ScGa2AlN4 (space group P-4m2), -1% biaxial strain in the (110) plane by DFT-HSE06 -> calculated smallest direct gap 3.817 eV
YCuSe2 (space group C2/m) by DFT (LDA) -> calculated smallest direct gap 0.953 eV
Ba4Zr3PbO12 (space group Im-3m), +1.6% uniaxial strain along [111] by DFT-PBEsol -> calculated smallest direct gap 2.342 eV
ScGeTe3 (space group P-31m), on the lattice of ScSiTe3 by rev-vdW-DF2 (remark: doubtful: the gap is so narrow that the bands may be crossed or inverted) -> calculated smallest direct gap 0.677 eV
MgCd3S3Se (space group P3m1), at 4 GPa by SCAN -> calculated smallest direct gap 1.554 eV
LiYS2 (space group I41/amd) by DFT-r2SCAN -> calculated smallest direct gap 2.422 eV
LaScIn2O6 (space group R-3), +1.6% uniaxial strain along [11-20], other dimensions held by PBEsol0 -> calculated smallest direct gap 5.054 eV
lutetium orthosilicate (space group I41/amd), on the lattice of Sc2SiO5 by HISS+SOC -> calculated smallest direct gap 5.510 eV [expt.: unstrained Lu2SiO5 (C2/c): optical gap = 6.6 eV (8 K)]
magnesium thioindate (space group I-42m) by DFT (LDA) -> calculated smallest direct gap 1.485 eV
Rb2Na2HfTe4 (space group C222), on the lattice of Cs2Na2HfTe4 by DFT-PBEsol -> calculated smallest direct gap 1.911 eV
Mg4HgTe5 (space group R3m) by DFT-HSE06 -> calculated smallest direct gap 1.539 eV, hole mass (harmonic mean over directions) 0.290 m_e
Cd5S3Te2 (space group I-4m2) by HISS -> calculated smallest direct gap 1.697 eV
RbKNaRhH6 (space group P3m1) by HISS+SOC -> calculated smallest direct gap 4.985 eV
Hf2SnS6 (space group P-3m1), at 1 GPa by M08-HX -> calculated smallest direct gap 5.030 eV
MgHgSe2 (space group P-4m2), +3.6% biaxial strain in the (001) plane by DFT-PBEsol -> calculated smallest direct gap 0.546 eV
ScMg3AlO6 (space group R3m) by evGW0@PBEsol -> calculated smallest direct gap 5.779 eV
Ba2CaSeO6 (space group Fm-3m) by DD-RSH-CAM -> calculated smallest direct gap 5.986 eV
Zn2STe (space group P3m1) by rev-vdW-DF2 -> calculated smallest direct gap 0.177 eV
Mo2SSe2Te (space group R3m), +2.4% biaxial strain in the (0001) plane, other dimensions held by LC-ωPBE -> calculated smallest direct gap 3.704 eV
carborundum (space group Imm2), at 5 GPa by GW (G₀W₀@HSE06) -> calculated smallest direct gap 2.705 eV [expt.: SiC (3C, F-43m) at ambient pressure: smallest direct gap = 6.0 eV (298 K)]
strontium dicarbide-II by DFT-HSE06 -> calculated smallest direct gap 3.737 eV
InGa3As4 (space group I-42m), at 1.5 GPa by DD-PBE0 -> calculated smallest direct gap 0.709 eV [expt.: In0.25Ga0.75As (alloy, F-43m): band gap = 1.18 eV (film, strained on GaAs, optical measurement)]
Hf3TiO8 (space group P-43m) by DFT-HSE06 -> calculated smallest direct gap 5.219 eV
LaScTa2O8 (space group C2), -1% biaxial strain in the (100) plane by GW (G₀W₀@HSE06) -> calculated smallest direct gap 6.045 eV
K2Na2OSe (space group P4mm), -0.8% biaxial strain in the (100) plane by vdW-DF-cx -> calculated smallest direct gap 1.938 eV
8H-zinc(II) sulfide, +0.8% biaxial strain in the (11-20) plane by GW (G₀W₀@r2SCAN) -> calculated smallest direct gap 3.549 eV [expt.: unstrained ZnS (8H, P63mc): band gap = 3.83 eV]
Sn2Ge4SeTe5 (space group P3m1) by DFT-HSE06 -> calculated smallest direct gap 0.634 eV
CsCuSe (space group Cmcm), -1.2% uniaxial strain along [100] by DFT-HSE06 -> calculated smallest direct gap 2.779 eV, energy relative to the unstrained cell 0.277 meV/atom, uniaxial stress, positive in tension -0.194 GPa
Se4O9 (space group R-3), -3% biaxial strain in the (0001) plane, other dimensions held by HSE06+D3(BJ) -> calculated smallest direct gap 3.670 eV
VNO2F6 (space group Cmmm), at 1 GPa by optPBE-vdW -> calculated smallest direct gap 2.986 eV
Rb2K2SeS (space group Pmn21), +0.5% biaxial strain in the (010) plane by DFT-HSE06 -> calculated smallest direct gap 3.051 eV
PbLaAuSeTe2 (space group Cmcm) by mBJ -> calculated smallest direct gap 1.106 eV